| Crystal | Symmetry | Case | Method | Remark | Maximum zone-center phonon frequency (no LO-TO splitting) [1/cm] | experiment |
|---|---|---|---|---|---|---|
| Sr₄Au₂AsP | P2/m | - | PBEsol | without LO-TO splitting | 222 | - |
| IrCu₂ | P3̄m1 | - | vdW-DF-C09 | without LO-TO splitting | 256 | - |
| MgHg₂SSe₂ | Cmc2₁ | - | PET-MAD-S 1.6 (machine-learned potential) | without LO-TO splitting | 345 | - |
| IrCu8 | I4/mmm | -0.75% uniaxial strain along [110] | r2SCAN | without LO-TO splitting | 244 | - |
| hexagonal gadolinia | - | ε_biax = -1.2% in the (101̄0) plane | HISS | without LO-TO splitting | 501 | unstrained Gd2O3 (Ia-3): highest zone-centre phonon 569 cm⁻¹ (powder, Raman) |
| MoNi₅ | Cmmm | at a pressure of 2 GPa | PET-OMAD-S (machine-learned potential) | without LO-TO splitting | 279 | - |
| LiSb3O4I2 | Amm2 | - | r2SCAN | without LO-TO splitting | 520 | - |
| copper selenophosphate | P4̄3m | ε_biax = +0.5% in the (001) plane | r2SCAN | without LO-TO splitting | 318 | - |
| Ga₂Al₃PBi₄ | R3m | - | SevenNet-0 (machine-learned potential) | without LO-TO splitting | 421 | - |
| PoTeSe₄ | P2/m | +3.6% shear deformation between [100] and [010] | rVV10 | without LO-TO splitting | 195 | - |
| ScAu₅Si | P4/mmm | - | PBEsol | without LO-TO splitting | 259 | - |
| Cs2K3NaH4F2 | C2 | - | r2SCAN | without LO-TO splitting | 894 | - |